Simulation summary

* Mg2Cu2AsP (Imma): HSE06 hybrid DFT atomic volume 15.9 Å³ per atom
* triclinic AgGaP2SSe5 (P1): DFT-LDA atomic volume 22.1 Å³ per atom
* CoAuCu (P3m1), +1% biaxial strain in the (11-20) plane: HISS atomic volume 14.8 Å³ per atom
* LiLa2TaS4O2 (P1): BLYP atomic volume 21.7 Å³ per atom
* rhombohedral Ag2GaSr (R-3m), +1.6% uniaxial strain along [1-100]: DFT (PBEsol) atomic volume 23.8 Å³ per atom
* rhombohedral N2ScTa (R3m): OFR2 atomic volume 10.9 Å³ per atom
* Ta2CoAl3 (R-3m), at 10 GPa: r2SCAN+rVV10 atomic volume 13.8 Å³ per atom
* delafossite silver indium oxide, +2% uniaxial strain along [11-20]: DFT (PBEsol) atomic volume 14.7 Å³ per atom [measured: unstrained AgInO2 (R-3m): volume 14.63 Å³/atom (diffraction)]